Computed values

Task: estimate the LDA (VWN) result for a Zn-for-Ni substitution (Zn_Ni) (site 3 of 5) in BiNi12Sn3 (No. 123) (8.33% Zn substitution).
Answer: density of states within about 0.4 eV of the Fermi level 0.692 states/eV per atom

Q: What does rVV10 give for a Li-for-Pt substitution (Li_Pt) (next to 3 Pt and 3 Te) in Pt2Te3 (No. 12) (1 of 12 replaced)?
A: The density of states within about 0.4 eV of the Fermi level is 0.411 states/eV per atom.

Q: What does r2SCAN+D3(BJ)-ATM give for a Hg-for-Zn substitution (Hg_Zn) in CuPtSrZn (No. 160) (1 of 8 replaced) (remark: doubtful)?
A: The density of states within about 0.4 eV of the Fermi level is 0.344 states/eV per atom.

Task: estimate the MEAM (force field) result for V11Pt (Immm).
Answer: bulk modulus 164 GPa

Q: What does HISS+SOC give for Mg2Se2Te3Zn3(11-20) (No. 160) (8.5 Å thick film) (remark: doubtful: it includes the strain energy of another functional's geometry)?
A: The surface energy is 0.32 J/m2.

Task: estimate the GGA-PBEsol result for BInNiRh2 (No. 123).
Answer: volume 13.0 Å³/atom

Task: estimate the r²SCAN result for InMg2Ni3(11-20) (No. 194) (7.6 Å thick film).
Answer: mean distance to the nearest neighbour 2.482 Å, distance between the film's outermost nuclei 6.943 Å and shortest distance between two atoms 2.187 Å

Task: estimate the SevenNet-0 (machine-learned potential) result for AgBaPdZn2 (No. 22) (remark: doubtful).
Answer: bulk modulus 45 GPa

Q: What does r²SCAN give for Cu2Ru3TaTi4 (No. 160)?
A: The energy of formation is -0.44 eV/atom.

Q: What does optPBE-vdW give for a neutral O interstitial defect (O_i) in GeNi3Pd3Si5 (No. 99) (48-atom host supercell)?
A: The density of states within about 0.4 eV of the Fermi level is 0.313 states/eV per atom.

Task: estimate the GGA-PBEsol result for AlGa3SeTe5(010) (No. 8) (6.2 Å thick film).
Answer: surface energy 0.39 J/m2

Task: estimate the PET-OMAD-S (machine-learned potential) result for the (10-10) surface of Ca3IrIn3Ge2 (P-62m) (6.3 Å film).
Answer: surface energy 0.93 J/m2

Q: What does vdW-DF-cx give for an atomically thin sheet of matlockite-type FIPb (2 monolayers)?
A: The ionization energy is 6.49 eV.

Q: What does rVV10 give for a vanadium-for-Ru substitution in AlNbRu2 (No. 225) (1 of 16 replaced)?
A: The density of states within about 0.4 eV of the Fermi level is 0.218 states/eV per atom, the spin polarisation near the Fermi level is -22.80 %, the net spin moment of the cell is 2.937 μB and the largest spin moment on one atom is 1.735 μB.

Task: estimate the r2SCAN+D3(BJ) result for RhS8Sb3 (No. 166).
Answer: energy of formation -0.36 eV/atom

Q: What does rVV10 give for Hf3Se5Te3Zr (No. 8)?
A: The energy of formation is -1.08 eV/atom.

Task: estimate the GGA-PBEsol result for Co2O7P2(010) (No. 14) (14.5 Å thick film) (remark: not the ground state).
Answer: largest spin moment on one atom 2.548 μB

Task: estimate the r2SCAN+D4 result for a neutral Cu vacancy defect (Vac_Cu) (6-fold site) in Cu5Mg (No. 216) (48-atom host supercell).
Answer: density of states within about 0.4 eV of the Fermi level 0.340 states/eV per atom

Q: What does HSE give for Au2Pd6Zr(100) (No. 12) (16.8 Å thick film)?
A: The work function is 4.73 eV.

Task: estimate the GGA-PBEsol result for a Ni-for-Fe substitution (Ni_Fe) in FeGa2Ru3 (No. 123) (1 of 4 replaced).
Answer: density of states within about 0.4 eV of the Fermi level 0.823 states/eV per atom, spin polarisation near the Fermi level 6.13 %, net spin moment of the cell 2.693 μB and largest spin moment on one atom 2.404 μB

Q: What does GGA-PBEsol give for CdF6Hf(001) (No. 225) (4.2 Å thick film)?
A: The surface energy is 0.34 J/m2.

Q: What does r²SCAN give for tetragonal scheelite BiO4V?
A: The volume is 12.7 Å³/atom.
Measurements on BiO4V (Pbcn) find a volume of 13.46 Å³/atom (diffraction).

Q: What does HSE06+D3(BJ) give for S6Se4Sn3Ti2 (No. 12)?
A: The theoretical band gap is 0.00 eV.

Task: estimate the GGA-PBEsol result for a neutral Ge-on-Tl antisite defect (Ge_Tl) in Cu2GeTe4Tl2 (No. 42) (supercell size: 36 atoms, reference: pure elements).
Answer: defect formation energy 1.02 eV

Q: What does HSE give for Cs2PdTe2(010) (No. 71) (12.3 Å thick film)?
A: The theoretical smallest direct gap is 1.053 eV.

Q: What does r2SCAN+D3(BJ) give for a neutral Si-on-Sn antisite defect (Si_Sn) (4-fold site) in Ge2N8SiSn3 (No. 8) (supercell size: 28 atoms, reference: pure elements) (remark: doubtful: the cell isn't fully relaxed)?
A: The defect formation energy is -1.75 eV.

Task: estimate the GGA-PBEsol result for I5In4Tl (No. 71).
Answer: elastic Debye temperature 112.9 K

Q: What does GGA-PBEsol give for a Zn-for-In substitution (Zn_In) (site 1 of 2) in Al5As7In2 (No. 160) (1 of 6 replaced) (remark: doubtful: it relaxed to a cell whose proportions differ from the given one's by over 8%)?
A: The substitution energy is 0.34 eV.

Q: What does GGA-PBEsol give for CaRb2Se4Sn2(010) (No. 12) (4.2 Å thick film)?
A: The electron affinity is 3.35 eV.

Q: What does HSE give for CuFeZr3(100) (No. 12) (7.8 Å thick film) (remark: doubtful: it includes the strain energy of another functional's geometry)?
A: The surface energy is 1.78 J/m2.

Q: What does GGA-PBEsol give for Hf3Pd5 (P4/mmm)?
A: The volume is 16.8 Å³/atom.

Task: estimate the GGA-PBEsol result for a neutral Si vacancy defect (Vac_Si) in Cu4Sc3Si2 (No. 189) (supercell size: 27 atoms, reference: pure elements).
Answer: defect formation energy 2.53 eV